r2SCAN+D4 run on bismuth(III) chloride [P6₃22] finished: atomic volume = 29.0 Å3/atom [experimental value: BiCl3 (Pna21): volume 27.58 Å³/atom (diffraction)]
r2SCAN run on palladium monohydride [P4₂/mmc] finished: atomic volume = 9.4 Å3/atom [experimental value: PdH (Fm-3m): volume 8.12 Å³/atom (diffraction)]
r2SCAN run on IrBe₂Al [Fm3̄m] finished: atomic volume = 10.9 Å3/atom
r2SCAN run on ZrO2 [Pnma] finished: atomic volume = 11.8 Å3/atom [experimental value: ZrO2 (P21/c): volume 11.72 Å³/atom (diffraction)]